Computed values

When CuBe$_2$InTe$_4$ (I$\bar{4}$) is calculated with HSE06 hybrid DFT, the calculated minimum direct energy gap is 1.79 eV.
When ScSI (Pmmn) is calculated with HSE06 hybrid DFT, the calculated minimum direct energy gap is 2.79 eV.
We ran HSE06+D3 on Li2Be2Se3 (R-3m) and found that its calculated minimum direct energy gap is 2.02 eV, its theoretical density is 3.67 g/cc and its E$_{hull}$ (compound itself excluded from the hull) is 214 meV per atom.
We ran HSE06 hybrid DFT on CaMgSn$_2$O$_6$ (R3) and found that its calculated minimum direct energy gap is 4.71 eV.
When LaBiS3 (Pnma) is calculated with HSE06 hybrid DFT, the calculated minimum direct energy gap is 2.25 eV.
When TiGeTe$_6$ (C2/m) is calculated with HSE06 hybrid DFT, the calculated minimum direct energy gap is 0.79 eV.
We ran HSE06 hybrid DFT on GaAlGeO$_5$ (C2/m) and found that its calculated minimum direct energy gap is 5.30 eV and its theoretical density is 4.71 g/cc.
We ran HSE06 hybrid DFT on Ca$_3$SiO (R$\bar{3}$m) and found that its calculated minimum direct energy gap is 1.21 eV, its theoretical density is 2.59 g/cc and its E$_{hull}$ (compound itself excluded from the hull) is 31 meV per atom. As measured, Ca3SiO (Pnma) has a band gap of 0.87 eV (powder, diffuse reflectance).